[GGA-PBEsol] orthorhombic Pd2GeSi [Pmn21], +1.5% biaxial strain parallel to (001): atomic volume = 15.4 Å^3/atom
[PET-OMat-S (machine-learned potential)] orthorhombic AuAlSn2O6 [Pmm2], 5 GPa: atomic volume = 12.8 Å^3/atom
[PBE+D3(BJ)] trigonal Mg2ZnO3 [P-3m1]: atomic volume = 9.6 Å^3/atom
[rVV10] α-GeSe [Pnma], +2% biaxial strain in the (100) plane: atomic volume = 25.8 Å^3/atom [experimental value: unstrained GeSe (Pnma): volume 22.91 Å³/atom (diffraction)]